{"formula": "HgSnCO", "sg": "#160", "case": "+1.8% shear strain between [1-100] and [0001]", "xc": "PBE", "remark": "doubtful", "d_max from Hg to its first coordination shell [Å]": 2.468}
{"formula": "Ga3Al3N5P", "sg": "Cm", "case": "+3% biaxial strain in the (001) plane, other dimensions held", "xc": "PBE+D4", "remark": "doubtful", "D(E) averaged from about 0.4 eV below to about 0.4 eV above EF [states/eV per atom]": 0.019}
{"formula": "Ca6AgIn", "sg": "#187", "xc": "MACE-MPA-0 (machine-learned potential)", "remark": "without LO-TO splitting", "highest phonon wavenumber at q = 0 (without LO–TO splitting) [cm-1]": 197}
{"formula": "Ni3Sn2Bi2", "sg": "#8", "xc": "optB86b-vdW", "theoretical band-gap energy [eV]": 0.00}
{"formula": "Ba2LaPO6", "sg": "Fm-3m", "xc": "WC", "enthalpy of formation [eV per atom]": -2.93}
{"formula": "Hf2CB", "sg": "#166", "xc": "PET-OMAD-S (machine-learned potential)", "second-order elastic constant C44 [GPa]": 158.3, "polycrystalline Poisson's ratio ν (Hill average)": 0.246, "longitudinal sound velocity vl (polycrystalline) [km s⁻¹]": 5.459, "polycrystalline transverse sound velocity [km s⁻¹]": 3.170, "ΘD (elastic) [K]": 445.5}
{"formula": "ZnAl2O4 spinel", "sg": "Fd-3m", "case": "-1.5% biaxial strain in the (001) plane", "xc": "rigid-ion Morse (force field)", "mean atomic volume [A^3/atom]": 9.2, "experiment": "unstrained ZnAl2O4 (Fd-3m): volume 9.44 Å³/atom (diffraction)"}
{"formula": "TaWC2", "sg": "#123", "case": "+1.2% biaxial strain in the (001) plane", "xc": "SevenNet-l3i5 (machine-learned potential)", "E_strained − E_unstrained [meV atom⁻¹]": 5.638, "average in-plane stress (tensile positive) [GPa]": 6.684}
{"formula": "LaCoInGa", "sg": "#65", "xc": "MACE-MPA-0 (machine-learned potential)", "shear modulus (VRH average) [GPa]": 32.09, "E_VRH [GPa]": 82.73}
{"formula": "CdHgZnS3", "sg": "P3m1", "case": "-3.6% biaxial strain in the (0001) plane", "xc": "PBE+U", "theoretical direct gap Eg,dir [eV]": 0.442}
{"formula": "InGa2AlO6", "sg": "#146", "case": "-1% biaxial strain in the (0001) plane", "xc": "LDA", "theoretical direct gap Eg,dir [eV]": 2.563}
{"formula": "NbRuRhCo", "sg": "#47", "case": "+4.5% biaxial strain in the (001) plane", "xc": "PBEsol", "d_max from Ru to its first coordination shell [Å]": 2.769, "strain perpendicular to the (001) plane [%]": -4.185}
{"formula": "Gd6Ti2B5", "sg": "#166", "xc": "PBE+U", "enthalpy of formation [eV per atom]": 0.14}
{"formula": "BaZnSe2", "sg": "P3m1", "case": "at 0.5 GPa", "xc": "r2SCAN+rVV10", "theoretical band-gap energy [eV]": 0.89}
{"formula": "AgAu2Bi", "sg": "#216", "xc": "WC", "D(E) averaged from about 0.2 eV below to about 0.2 eV above EF [states/eV per atom]": 0.397, "Fermi velocity averaged over the Fermi surface [10⁵ m/s]": 10.06}
{"formula": "K2TaSbO6", "sg": "#123", "case": "+2% uniaxial strain along [110]", "xc": "HSE06@PBE", "theoretical direct gap Eg,dir [eV]": 2.911}
{"formula": "CoMgTi4O8", "sg": "#216", "xc": "WC", "D(E) averaged from about 0.4 eV below to about 0.4 eV above EF [states/eV per atom]": 0.752, "largest on-site spin moment [μB]": 0.001}
{"formula": "MgS", "sg": "#186", "xc": "LDA", "theoretical band-gap energy [eV]": 3.08}
{"formula": "FePdAs2Se2", "sg": "P21", "case": "at 2.5 GPa", "xc": "PBEsol", "remark": "doubtful", "directionally averaged hole effective mass (harmonic mean) [m_0]": 0.860}
{"formula": "Fe4GeSi3", "sg": "#146", "xc": "PBEsol", "remark": "doubtful: the gap is so narrow that the bands may be crossed or inverted", "theoretical band-gap energy [eV]": 0.09}
{"formula": "La2ScAlO6", "sg": "P4/mmm", "xc": "rSCAN", "directionally averaged hole effective mass (harmonic mean) [m_0]": 0.752}
{"formula": "ilmenite-type MgSnO3", "sg": "R-3", "xc": "HSE06", "theoretical band-gap energy [eV]": 4.43, "experiment": "MgSnO3 (phase not stated): optical gap 3.38 eV (film, direct allowed, spray-deposited from 1:1 Mg:Sn solution, annealed at 500 C, Tauc plot)"}
{"formula": "InAlO3", "sg": "#161", "case": "+1.5% biaxial strain in the (0001) plane", "xc": "PBE+D3", "directionally averaged hole effective mass (harmonic mean) [m_0]": 2.029}
{"formula": "PtMoSe3Te", "case": "2D form", "xc": "r2SCAN", "remark": "doubtful", "electron affinity χ [eV]": 5.30}
{"formula": "Sc2Y3GaN6", "sg": "P4mm", "xc": "SevenNet-0 (machine-learned potential)", "mean atomic volume [A^3/atom]": 13.1}
{"formula": "Pb2HfGeN4", "sg": "#8", "xc": "HSE06@PBE", "theoretical band-gap energy [eV]": 2.59}
{"formula": "Mg3Si2GeAs6", "sg": "#157", "xc": "MACE-MPA-0 (machine-learned potential)", "lowest zone-center optical phonon frequency (negative if imaginary) [cm-1]": 55.29}
{"formula": "MgCuSSe", "sg": "#25", "xc": "PET-OMat-S (machine-learned potential)", "enthalpy of formation [eV per atom]": -0.65}
{"formula": "Li4MgPbO4", "sg": "C2/m", "xc": "MACE-MPA-0 (machine-learned potential)", "lowest zone-center optical phonon frequency (negative if imaginary) [cm-1]": -112.2}
{"formula": "α-SnTe", "xc": "PET-OMat-S (machine-learned potential)", "bulk modulus B0 [GPa]": 26, "experiment": "SnTe (cubic, Fm-3m): bulk modulus 45.7 GPa (single crystal, 80 K, from single-crystal elastic constants)"}
{"formula": "PtRu3", "sg": "#166", "xc": "rSCAN", "D(E) averaged from about 0.2 eV below to about 0.2 eV above EF [states/eV per atom]": 0.965, "Fermi velocity averaged over the Fermi surface [10⁵ m/s]": 5.376}
{"formula": "Mn2CrO4", "sg": "C2/c", "xc": "r2SCAN", "mean atomic volume [A^3/atom]": 10.8}